First-principles data

Bi$_{3}$BS$_{6}$ (space group Cmc2$_{1}$) by DFT (r2SCAN) → bulk/shear modulus ratio 3.73, v$_{l}$ 3.54 km/s, speed of sound (transverse waves) 1.57 km/s, average sound speed v$_{avg}$ 1.77 km/s, T$_{Debye}$ 185 K, glass limit of κ$_{lat}$ 0.46 W/(m K)
Cu$_{2}$Ba$_{3}$Sb$_{4}$ (space group C2/m) by r2SCAN+rVV10 (remark: metallic, and in good metals electrons carry most of the heat) → bulk/shear modulus ratio 1.82, v$_{l}$ 3.45 km/s, speed of sound (transverse waves) 1.94 km/s, average sound speed v$_{avg}$ 2.16 km/s, T$_{Debye}$ 204 K, glass limit of κ$_{lat}$ 0.41 W/(m K)
ZnAl2Te4 (space group P-42m) by r2SCAN+rVV10 → bulk/shear modulus ratio 1.73, v$_{l}$ 3.83 km/s, speed of sound (transverse waves) 2.19 km/s, average sound speed v$_{avg}$ 2.43 km/s, T$_{Debye}$ 232 K, glass limit of κ$_{lat}$ 0.47 W/(m K)
PrNb3O9 (space group P21/c) by DFT (r2SCAN) → bulk/shear modulus ratio 1.74, v$_{l}$ 6.46 km/s, speed of sound (transverse waves) 3.69 km/s, average sound speed v$_{avg}$ 4.10 km/s, T$_{Debye}$ 519 K, glass limit of κ$_{lat}$ 1.4 W/(m K)
Mn$_{3}$Hf$_{2}$Ge$_{4}$ (space group Fmmm) by DFT (r2SCAN) (remark: metallic, and in good metals electrons carry most of the heat) → bulk/shear modulus ratio 1.39, v$_{l}$ 5.30 km/s, speed of sound (transverse waves) 3.21 km/s, average sound speed v$_{avg}$ 3.55 km/s, T$_{Debye}$ 425 K, glass limit of κ$_{lat}$ 1.1 W/(m K)
RuLuB$_{2}$ (space group Pnma) by DFT (r2SCAN) (remark: metallic, and in good metals electrons carry most of the heat) → bulk/shear modulus ratio 1.65, v$_{l}$ 5.98 km/s, speed of sound (transverse waves) 3.46 km/s, average sound speed v$_{avg}$ 3.84 km/s, T$_{Debye}$ 501 K, glass limit of κ$_{lat}$ 1.4 W/(m K) [experiment: Debye temperature = 487 K (from the low-temperature heat capacity)]
Zn$_{4}$AuPt$_{3}$Sr$_{2}$ (space group P$\bar{4}$m2) by DFT (r2SCAN) (remark: metallic, and in good metals electrons carry most of the heat) → bulk/shear modulus ratio 5.48, v$_{l}$ 3.35 km/s, speed of sound (transverse waves) 1.28 km/s, average sound speed v$_{avg}$ 1.45 km/s, T$_{Debye}$ 160 K, glass limit of κ$_{lat}$ 0.45 W/(m K)
Ca$_{3}$Si$_{4}$ (space group P6$_{3}$/m) by DFT (r2SCAN) → bulk/shear modulus ratio 1.38, v$_{l}$ 6.96 km/s, speed of sound (transverse waves) 4.23 km/s, average sound speed v$_{avg}$ 4.67 km/s, T$_{Debye}$ 494 K, glass limit of κ$_{lat}$ 1.1 W/(m K)
InCa$_{3}$As$_{3}$ (space group Pnma) by r2SCAN+rVV10 → bulk/shear modulus ratio 1.59, v$_{l}$ 4.64 km/s, speed of sound (transverse waves) 2.71 km/s, average sound speed v$_{avg}$ 3.01 km/s, T$_{Debye}$ 304 K, glass limit of κ$_{lat}$ 0.65 W/(m K)
VZrAs (space group I4/mmm) by DFT (r2SCAN) (remark: metallic, and in good metals electrons carry most of the heat) → bulk/shear modulus ratio 1.98, v$_{l}$ 5.83 km/s, speed of sound (transverse waves) 3.21 km/s, average sound speed v$_{avg}$ 3.58 km/s, T$_{Debye}$ 415 K, glass limit of κ$_{lat}$ 1.0 W/(m K)
MnScInTe3 (space group Cmcm) by r2SCAN+rVV10 → bulk/shear modulus ratio 2.11, v$_{l}$ 2.88 km/s, speed of sound (transverse waves) 1.55 km/s, average sound speed v$_{avg}$ 1.74 km/s, T$_{Debye}$ 168 K, glass limit of κ$_{lat}$ 0.35 W/(m K)
BiY$_{4}$Se$_{3}$ (space group Cmmm) by r2SCAN+rVV10 (remark: metallic, and in good metals electrons carry most of the heat) → bulk/shear modulus ratio 1.87, v$_{l}$ 4.53 km/s, speed of sound (transverse waves) 2.53 km/s, average sound speed v$_{avg}$ 2.82 km/s, T$_{Debye}$ 285 K, glass limit of κ$_{lat}$ 0.62 W/(m K)
GeO (space group Pmn2$_{1}$) by r2SCAN+rVV10 → bulk/shear modulus ratio 1.37, v$_{l}$ 3.90 km/s, speed of sound (transverse waves) 2.38 km/s, average sound speed v$_{avg}$ 2.63 km/s, T$_{Debye}$ 315 K, glass limit of κ$_{lat}$ 0.78 W/(m K)
TiCu$_{2}$F$_{8}$ (space group C2/m) by DFT (r2SCAN) → bulk/shear modulus ratio 2.54, v$_{l}$ 4.82 km/s, speed of sound (transverse waves) 2.45 km/s, average sound speed v$_{avg}$ 2.74 km/s, T$_{Debye}$ 359 K, glass limit of κ$_{lat}$ 1.0 W/(m K)
MgSr$_{2}$ (space group I4/mmm) by DFT (r2SCAN) (remark: metallic, and in good metals electrons carry most of the heat) → bulk/shear modulus ratio 1.54, v$_{l}$ 3.45 km/s, speed of sound (transverse waves) 2.04 km/s, average sound speed v$_{avg}$ 2.26 km/s, T$_{Debye}$ 191 K, glass limit of κ$_{lat}$ 0.34 W/(m K)
WVTa$_{6}$ (space group I4/mmm) by DFT (r2SCAN) (remark: metallic, and in good metals electrons carry most of the heat) → bulk/shear modulus ratio 2.64, v$_{l}$ 4.40 km/s, speed of sound (transverse waves) 2.21 km/s, average sound speed v$_{avg}$ 2.48 km/s, T$_{Debye}$ 285 K, glass limit of κ$_{lat}$ 0.73 W/(m K)